Simulation summary

[BEEF-vdW] silicon diselenide in P6_3/mmc, hexagonal (remark: doubtful: it relaxed to a cell whose proportions differ from the given one's by over 8%): mean atomic volume = 22.2 A^3/atom [measured: SiSe2 (Ibam): volume = 28.25 Å³/atom (diffraction)]